Simulation summary

MACE-MPA-0 (machine-learned potential) run on Au6InSn [P4/mmm] finished: cell volume per atom = 19.3 Å³ per atom
PBE0 run on Hf2ZrGeO8 [Cm] finished: computed direct band gap = 6.321 eV
GGA-PBE run on RuRhAl [I4mm] (remark: doubtful) finished: lattice parameter c = 9.936 Å
HSE run on Sb2STe2, sheet, under an in-plane biaxial strain of +0.75% (remark: doubtful) finished: valence band maximum below the vacuum level = 5.10 eV
MACE-MPA-0 (machine-learned potential) run on Al3SbAs2 [P3m1], (0001)-plane biaxial strain: -4.5%, cell clamped out of plane finished: minimum optical phonon frequency ω_min at the Γ point (imaginary modes negative) = 52.64 cm⁻¹
DFT-LDA run on moncheite (platinum ditelluride), pressure: 1.5 GPa finished: mean density of states in a window of roughly ±0.2 eV centred on EF = 0.411 states/eV per atom
GGA-PBEsol run on ordered Zr0.8Hf0.2O2 [R-3m], biaxially strained by +1% in the (0001) plane finished: hole eff. mass (directional harmonic avg.) = 0.715 m0, strain-induced change in total energy = 1.974 meV/atom, mean in-plane stress (negative in compression) = 2.915 GPa
r²SCAN run on ordered Hf0.75Zr0.25O2 [P-1] finished: formation energy from the elements = -3.75 eV atom⁻¹
GGA-PBEsol run on ordered Ba0.5Ca0.5TiO3 [P4/mmm], under uniaxial strain of +1% in the [001] direction finished: ⟨ε⊥⟩ = -0.240 %
PET-MAD-S 1.6+D3(BJ) (machine-learned potential) run on Ge3SiO8 [C2], +0.8% biaxial strain in the (010) plane finished: cell volume per atom = 14.2 Å³ per atom
DFT-LDA run on NbS2 (niobium disulfide), sheet finished: work function φ = 6.38 eV
PBE+D3(BJ) run on AgSbCl4 [P3m1] finished: hole eff. mass (directional harmonic avg.) = 1.234 m0
GGA-PBEsol run on AuIn [Pm-3m] finished: cell volume per atom = 20.0 Å³ per atom
GGA-PBE run on IrNiGeSi [P21/m] finished: ρ_calc = 10.19 g/cc, mean NN distance = 2.377 Å, unit cell dimension a = 5.329 Å, lattice parameter b = 3.533 Å, lattice parameter c = 6.086 Å, β (conventional cell) = 90.08 °
GGA-PBE run on SnCdO2, sheet finished: computed energy gap = 1.67 eV
WC run on PtCu [P3m1], biaxially strained by +2.25% in the (0001) plane finished: mean density of states in a window of roughly ±0.2 eV centred on EF = 0.622 states/eV per atom
GGA-PBEsol run on GeSiN2O [Cm], -1.5% biaxial strain in the (001) plane (remark: doubtful) finished: hole eff. mass (directional harmonic avg.) = 3.617 m0
DFT-LDA run on wurtzite aluminum antimonide [P63mc], biaxially strained by -3% in the (0001) plane finished: electron effective mass m* = 0.27 m0; vs observed: unstrained AlSb (F-43m): electron mass 0.3 m_e (mean value)
GGA-PBE run on In2GaAs3 [I-4m2], biaxially strained by -0.8% in the (001) plane (remark: without LO-TO splitting) finished: highest phonon wavenumber at q = 0 (without LO–TO splitting) = 238 cm⁻¹
DFT-LDA run on Sn3N4 (tin nitride) [P31c] finished: electron effective mass m* = 0.11 m0
GGA-PBEsol run on MgGeO3 [Cm], +0.5% uniaxial strain along [100] finished: strain-induced change in total energy = 0.052 meV/atom, uniaxial stress (tension positive) = 0.510 GPa
vdW-DF-cx run on CaZnTe2 [R-3m] finished: electron effective mass m* = 0.24 m0
DFT-LDA run on Heusler MnCo2Si [Fm-3m] finished: cell volume per atom = 10.5 Å³ per atom; vs observed: volume 11.09 Å³/atom (diffraction)
PET-OMat-S (machine-learned potential) run on ordered Sn0.25Si0.25Ge0.5 [P3m1], under uniaxial strain of +3% in the [11-20] direction finished: strain-induced change in total energy = 6.131 meV/atom, uniaxial stress (tension positive) = 2.541 GPa
GGA-PBE run on Dy4NiGa12 [Im-3m] finished: formation energy from the elements = -0.56 eV atom⁻¹
GGA-PBEsol run on PtIr2NiSi4 [Pm] finished: mean density of states in a window of roughly ±0.2 eV centred on EF = 0.174 states/eV per atom
DFT-LDA run on KLaTi2O6 [Amm2] (remark: doubtful) finished: hole eff. mass (directional harmonic avg.) = 1.109 m0, Voigt–Reuss–Hill shear modulus = 116.6 GPa, aggregate Young's modulus Y (VRH) = 294.6 GPa, Poisson's ratio from the Hill-averaged bulk and shear moduli = 0.263, polycrystalline longitudinal sound velocity = 8.239 km s⁻¹
SevenNet-0+D3(BJ) (machine-learned potential) run on Ti2N2O [Cmc21], biaxially strained by -1% in the (100) plane finished: cell volume per atom = 15.1 Å³ per atom
PET-OMAD-S (machine-learned potential) run on CdHgZnTe3 [Imm2] finished: cell volume per atom = 32.2 Å³ per atom
GGA-PBEsol run on TiNbO4 [Pca21], -2.4% biaxial strain in the (100) plane finished: magnetic moment per atom = 0.11 μB/atom
SevenNet-0 (machine-learned potential) run on Fe2MnNi3B6 [Amm2] (remark: without LO-TO splitting) finished: highest phonon wavenumber at q = 0 (without LO–TO splitting) = 744 cm⁻¹
GGA-PBEsol run on ordered Hf0.5Ti0.5VO4 [C222] finished: ρ_calc = 5.450 g/cc, mean NN distance = 1.915 Å, unit cell dimension a = 5.347 Å, lattice parameter b = 9.713 Å, lattice parameter c = 5.353 Å, average V-site bond length (6 nearest neighbors) = 1.924 Å